At the GGA-PBEsol level, cubic NbAg₃Se₄ (P-43m) shows a lowest optical phonon frequency at Γ (imaginary shown as negative) of 43.85 cm⁻¹, an average ε∞ of 6.109, a directionally averaged lattice thermal conductivity κL at 300 K of 2.750 W/m·K, a direction-averaged lattice contribution to the thermal conductivity at 300 K with every element isotopically pure of 2.767 W/m·K, a directionally averaged long-wavelength refractive index of 2.472 and a ne − no of 0.000.
At the r2SCAN meta-GGA level, orthorhombic Si₇C (Pmm2) (-2.4% strain applied along the [010] axis) (remark: without LO-TO splitting) shows an ω_max(Γ) of 720 cm⁻¹.
At the HSEsol level, cubic Hg₄Cd₃ZnMg₄ (P-43m) (keeping the Mg₄ZnCd₃In₄ lattice) shows a calculated energy band gap of 0.00 eV.
At the r2SCAN meta-GGA level, MgZnO2 (R3m) (+1.2% biaxial strain in the (10-10) plane) shows a volume of 12.0 Å³/atom.
At the AM05 level, SnSi7 (Pmm2) (at 0.5 GPa) shows a calculated direct band gap of 0.318 eV.
At the Stillinger-Weber (force field) level, tetragonal Zn₄HgTe₅ (I-4m2) (shear strain of +2.4% between the [100] and [001] directions) (remark: without LO-TO splitting) shows an ω_max(Γ) of 276 cm⁻¹.
At the r2SCAN+D3(BJ)-ATM level, RbReCl6 (R-3) shows a DOS within ~0.2 eV of EF of 0.506 states/eV per atom, a spin polarization near the Fermi level of 100 % and a maximum local spin moment of 1.414 μ_B.
At the r2SCAN meta-GGA level, trigonal Ti₂YN₃ (P-3m1) (keeping the YHf₂N₃ lattice) (remark: without LO-TO splitting) shows an ω_max(Γ) of 466 cm⁻¹.
At the r2SCAN meta-GGA level, trigonal W₂InCsO₈ (P-3m1) (-1% equibiaxial strain in (10-10)) shows a volume of 20.1 Å³/atom.
At the HSE06 hybrid DFT level, monoclinic AlAuS₂ (P2/c) (+1.5% strain applied along the [001] axis) shows a calculated direct band gap of 2.337 eV, a ΔE vs. the undeformed cell of 1.528 meV per atom and a uniaxial normal stress (compression negative) of 1.715 GPa.
At the GGA-PBEsol level, orthorhombic Ti₂PbO₅ (Pmmn) (pressure: 6 GPa) shows a calculated direct band gap of 1.913 eV.
At the r2SCAN meta-GGA level, rock-salt TiN (Fm-3m) (+1.5% biaxial strain in the (001) plane, other dimensions held) shows a DOS within ~0.2 eV of EF of 0.424 states/eV per atom, a mean Fermi speed of 7.039 10⁵ m/s, a direction-averaged Drude plasma frequency of 7.645 eV, an unscreened plasma energy in the basal plane of 7.593 eV, a ħω_p,c of 7.748 eV and a direction-averaged resistivity scaling figure of merit (ρ0λ) of 6.152 10⁻¹⁶ Ω m². When unstrained TiN (Fm-3m) is measured, the plasma energy is 7 eV.
According to HSE06+BSE, rhombohedral Ga₃InO₆ (R-3) (keeping the InAl₃O₆ lattice) has a n at 589 nm including e–h interaction of 1.996.
At the mTASK level, trigonal AlGa₂PAs₂ (P3m1) shows a hole effective mass (harmonic mean over directions) of 0.203 m0.
At the rVV10 level, trigonal Mo₂WS₅Te (P3m1) (+0.5% equibiaxial strain in (0001)) shows a lowest optical phonon frequency at Γ (imaginary shown as negative) of 21.72 cm⁻¹.
At the r2SCAN meta-GGA level, CrNi5 (P4/mmm) shows an E_form of 0.08 eV per atom.
At the rVV10 level, cubic IrNbTa₂ (Fm-3m) shows an E_form of -0.38 eV per atom.
At the PET-OMAD-S (machine-learned potential) level, rhombohedral AlGa₂In₂Sb₅ (R3m) shows a B0 of 43 GPa.
At the vdW-DF-cx level, triclinic Al₂Au₂S₂TeSe (P1) shows a hole effective mass (harmonic mean over directions) of 0.495 m0.
At the r2SCAN meta-GGA level, tetragonal lead(II) titanate (-1% strain applied along the [100] axis) shows a volume of 13.3 Å³/atom. As measured, unstrained PbTiO3 (P4mm) has a volume of 12.63 Å³/atom (diffraction).
At the r2SCAN meta-GGA level, monoclinic Al₂In₃SbTe₆ (C2/m) shows an E_form of -0.29 eV per atom.
According to r2SCAN meta-GGA, tetragonal Zn₂SiGeSb₄ (I-4) has an electron band mass of 0.14 m0.
According to r2SCAN meta-GGA, tetragonal scheelite BiVO4 (I41/a) (+2% biaxial strain in the (001) plane, other dimensions held) has a lowest optical phonon frequency at Γ (imaginary shown as negative) of -37.05 cm⁻¹, an average ε∞ of 6.361, a directionally averaged long-wavelength refractive index of 2.522 and a ne − no of -0.185. Experiment gives unstrained BiVO4 (phase not stated) a refractive index of 2.45 (at 670 nm, mean index).
At the PET-OMat-S+D3(BJ) (machine-learned potential) level, tetragonal Mg₄RbP₂As (P4/mmm) (uniaxial [100] strain of +3.6%, laterally clamped) shows a lowest optical phonon frequency at Γ (imaginary shown as negative) of 39.45 cm⁻¹.